{"formula": "ilmenite-type NiMnO3", "sg": "R-3", "xc": "GGA-PBEsol", "remark": "doubtful", "calculated energy band gap [eV]": 0.72, "experiment": "NiMnO3 (rhombohedral, R-3): band gap = 2.2 eV (nanostructure, UV-visible absorption)"}
{"formula": "Y2ScIn3N6", "sg": "C2", "case": "+1.6% uniaxial strain along [001]", "xc": "PET-MAD-S 1.6 (machine-learned potential)", "strain energy [meV per atom]": 2.754, "uniaxial stress (tension positive) [GPa]": 4.111}
{"formula": "SnGe₃ (tin germanide)", "sg": "P3m1", "case": "+1.5% biaxial strain in the (11-20) plane", "xc": "SevenNet-l3i5 (machine-learned potential)", "strain energy [meV per atom]": 3.012, "half-trace of the in-plane stress tensor (compression negative) [GPa]": 1.203}
{"formula": "BaTi₂ZrO₆ (barium titanium zirconium oxide)", "sg": "R32", "case": "at 6 GPa", "xc": "BLYP", "calculated energy band gap [eV]": 0.00}
{"formula": "RbMg₄LaAs₄ (rubidium magnesium lanthanum arsenide)", "sg": "P2/m", "xc": "r2SCAN0", "calculated smallest direct gap [eV]": 2.430}
{"formula": "HfO2", "sg": "P-3m1", "xc": "PBE+D3(BJ)", "calculated smallest direct gap [eV]": 4.920, "experiment": "HfO2 (phase not stated): smallest direct gap = 5.9 eV"}
{"formula": "MgCd₄Zn₃O₈ (magnesium cadmium zinc oxide)", "sg": "Pm", "xc": "HSE06@PBE", "calculated energy band gap [eV]": 1.80}
{"formula": "TiMoC2", "sg": "R-3m", "case": "+1.2% uniaxial strain along [0001]", "xc": "r²SCAN", "DOS within ~0.2 eV of EF [states/eV per atom]": 0.314, "average Fermi velocity [10⁵ m/s]": 5.387, "strain energy [meV per atom]": 2.186, "uniaxial stress (tension positive) [GPa]": 5.920}